First-principles data

- NiO5PSb (P-1, No. 2): r2SCAN+U+rVV10 volume 12 Å3/atom
- lanthanum indium gallium oxide (LaInGa2O6) (P-31m, No. 162): r2SCAN meta-GGA volume 14 Å3/atom
- Cu3PdSbSe5 (P212121), no spin: r2SCAN+rVV10 volume 21 Å3/atom
- Ho-Ni-Pb compound HoNiPb5 (I4/mcm, No. 140): r2SCAN meta-GGA volume 26 Å3/atom
- copper cobalt scandium oxide (Cu2CoScO5) (P63mc, No. 186): r2SCAN+U volume 11 Å3/atom
- tantalum vanadium nitride (Ta2VN5) (P-1, No. 2): r2SCAN meta-GGA volume 12 Å3/atom
- C3Li4Mn2O15 (R3c, No. 161): r2SCAN+U volume 11 Å3/atom
- Ge3N4Zn3 (P21, No. 4): r2SCAN meta-GGA volume 13 Å3/atom
- Ge2ON2 (Pmma): r2SCAN meta-GGA volume 14 Å3/atom; vs measured: Ge2ON2 (Cmc21): volume 13.68 Å³/atom (diffraction)
- scandium aluminum telluride (Sc3AlTe6) (P-3m1, No. 164), spin polarization neglected: r2SCAN+rVV10 volume 31 Å3/atom
- LaPtNbO6 (P21/c): r2SCAN meta-GGA volume 13 Å3/atom
- CrF2MnO (P2/m, No. 10): r2SCAN+U volume 12 Å3/atom